First-principles data

* ScGaN2 (space group P3m1), -1.5% uniaxial strain along [1-100]: DFT (LDA) E(ε) − E(0) 1.577 meV/atom, tension-positive uniaxial stress -2.736 GPa
* GeSi4C4Sn (space group I-4), +1.5% uniaxial strain along [001]: DFT-r2SCAN calculated min. direct gap 1.368 eV
* TiGeO4 (space group I-4m2), -1% biaxial strain in the (001) plane: M06 calculated min. direct gap 4.815 eV
* Ti2PdIn (space group P4/mmm): PBEsol+DMFT largest local d moment surviving at long times in the paramagnet 0.371 μB, max. instantaneous d moment 1.693 μB, quasi-particle mass in units of the bare band mass 1.368
* Sb<sub>4</sub>S<sub>4</sub>I<sub>3</sub>Cl (space group Cm), cell parameters taken from Sb<sub>4</sub>Se<sub>4</sub>I<sub>3</sub>Cl: evGW0@r2SCAN calculated E<sub>gap</sub> 1.73 eV
* GaAl<sub>2</sub>B<sub>2</sub>P<sub>5</sub> (space group R3m): DFT (LDA) (remark: doubtful: it includes the strain energy of another functional's geometry) E<sub>f</sub> -0.26 eV atom⁻¹
* Ca4N2ClI (space group R-3m): DFT-PBEsol (remark: without LO-TO splitting) maximum zone-center phonon frequency (no LO-TO splitting) 484 1/cm
* Y<sub>2</sub>Au<sub>2</sub>Te (space group P-6m2): DFT-r2SCAN single-crystal elastic constant C33 86.94 GPa, single-crystal elastic constant C44 7.59 GPa, Hill-averaged Poisson ratio 0.407, polycrystalline longitudinal sound velocity 3.228 km/s, polycrystalline shear wave velocity 1.280 km/s, Debye temperature Θ<sub>D</sub> from the average sound velocity 144.4 K
* Zr<sub>2</sub>MoAu (space group Fm-3m), +3% isotropic strain within the (001) plane: HISS density of electronic states g(E) within roughly 0.2 eV on either side of the Fermi level 0.748 states/eV per atom, average Fermi velocity 4.021 10⁵ m/s, E(ε) − E(0) 25.88 meV/atom, average of the two in-plane principal stresses (tension taken as positive) 7.182 GPa
* PtCu<sub>3</sub> (space group I4/mmm): DFT-PBEsol density of electronic states g(E) within roughly 0.2 eV on either side of the Fermi level 0.277 states/eV per atom, G<sub>VRH</sub> 65.70 GPa, Young's modulus (Voigt–Reuss–Hill average) 177.4 GPa, ΔE (vs. Pm-3m phase) 3.14 meV/atom, Hill-averaged Poisson ratio 0.350, polycrystalline longitudinal sound velocity 4.687 km/s
* Nb<sub>4</sub>CSb<sub>2</sub>P (space group P-3m1): DFT-r2SCAN calculated E<sub>gap</sub> 0.00 eV
* Sc<sub>2</sub>InAl<sub>3</sub>N<sub>6</sub> (space group P-3m1), +1.6% isotropic strain within the (0001) plane: PET-OMAD-S (machine-learned potential) E(ε) − E(0) 8.413 meV/atom, average of the two in-plane principal stresses (tension taken as positive) 8.243 GPa
* HfPd<sub>2</sub>Ag (space group I4/mmm), cell parameters taken from HfPd<sub>2</sub>Cu: DFT-HSE06 density of electronic states g(E) within roughly 0.2 eV on either side of the Fermi level 0.278 states/eV per atom, average Fermi velocity 7.074 10⁵ m/s
* Ag<sub>2</sub>CdGeCl<sub>6</sub> (space group R3), cell parameters taken from Ag<sub>2</sub>PbGeCl<sub>6</sub>: DFT-PBEsol (remark: without LO-TO splitting) maximum zone-center phonon frequency (no LO-TO splitting) 228 1/cm
* Cs<sub>2</sub>ScBiTe<sub>4</sub> (space group P2/m): PET-MAD-S 1.6 (machine-learned potential) E<sub>f</sub> -1.12 eV atom⁻¹
* Cs2KRhH6 (space group Fm-3m): r2SCAN+rVV10 CBM effective mass 0.81 m₀
* BaW<sub>2</sub>O<sub>6</sub> (space group C2/m): PET-MAD-S 1.6 (machine-learned potential) G<sub>VRH</sub> 41.87 GPa, Young's modulus (Voigt–Reuss–Hill average) 110.8 GPa, Hill-averaged Poisson ratio 0.323, polycrystalline longitudinal sound velocity 4.682 km/s, polycrystalline shear wave velocity 2.392 km/s, Debye temperature Θ<sub>D</sub> from the average sound velocity 322.4 K
* AgMgBi (space group F-43m), P = 3 GPa: HSE03 softest optical mode frequency at q = 0 (negative if unstable) 127.1 1/cm
* HfTiGe<sub>2</sub>O<sub>8</sub> (space group I-4): DFT-HSE06 calculated E<sub>gap</sub> 4.32 eV
* Sc<sub>3</sub>Pd<sub>2</sub>Mg<sub>3</sub>Si (space group P-62m): DFT-HSE06 (remark: doubtful) density of electronic states g(E) within roughly 0.2 eV on either side of the Fermi level 0.475 states/eV per atom
* AgIn3As2Se2 (space group P-4m2): DFT-PBEsol G<sub>VRH</sub> 19.06 GPa, Young's modulus (Voigt–Reuss–Hill average) 51.22 GPa, single-crystal elastic constant C11 87.08 GPa, single-crystal elastic constant C12 31.30 GPa, single-crystal elastic constant C13 46.05 GPa, single-crystal elastic constant C33 70.04 GPa
* ScMo<sub>2</sub>Al<sub>4</sub> (space group I4/mmm): DFT-PBEsol density of electronic states g(E) within roughly 0.2 eV on either side of the Fermi level 0.508 states/eV per atom, G<sub>VRH</sub> 91.03 GPa, Young's modulus (Voigt–Reuss–Hill average) 225.5 GPa, single-crystal elastic constant C11 247.7 GPa, single-crystal elastic constant C12 107.3 GPa, single-crystal elastic constant C13 67.80 GPa
* HfSi<sub>2</sub>GeS<sub>8</sub> (space group Cmm2): DFT (LDA) density of electronic states g(E) within roughly 0.4 eV on either side of the Fermi level 0.240 states/eV per atom
* α-Sn (space group Fd-3m), uniaxial strain ∥ [110]: -3%, transverse dimensions constant: GFN1-xTB (tight binding) E(ε) − E(0) 8.767 meV/atom, tension-positive uniaxial stress -2.774 GPa
* TaNbRu<sub>4</sub>Rh<sub>2</sub> (space group P4/mmm): DFT-HSE06 (remark: doubtful: it includes the strain energy of another functional's geometry) E<sub>f</sub> -0.41 eV atom⁻¹
* Fe<sub>3</sub>CuNi<sub>2</sub>Ge<sub>2</sub> (space group Fmmm): PET-OMat-S (machine-learned potential) E<sub>f</sub> -0.09 eV atom⁻¹
* SrMg<sub>2</sub>N<sub>2</sub> (space group P-3m1): PET-OMAD-S (machine-learned potential) average volume per atom 14.2 Å^3/atom
* HfZrPd<sub>2</sub>Cu<sub>2</sub>Al<sub>2</sub> (space group P-4m2): DFT-HSE06 density of electronic states g(E) within roughly 0.2 eV on either side of the Fermi level 0.277 states/eV per atom
* Ga<sub>5</sub>N<sub>2</sub>Sb<sub>3</sub> (space group R3m): DFT-r2SCAN calculated E<sub>gap</sub> 0.00 eV
* KLi<sub>2</sub>Sb (space group R3m): B3LYP calculated min. direct gap 1.484 eV
* CaC2-type BaO<sub>2</sub>: DFT-PBEsol average volume per atom 16.0 Å^3/atom [expt.: volume 16.33 Å³/atom (diffraction)]
* CaNi<sub>2</sub>GaSi (space group I4mm): PET-OMat-S (machine-learned potential) softest optical mode frequency at q = 0 (negative if unstable) 108.9 1/cm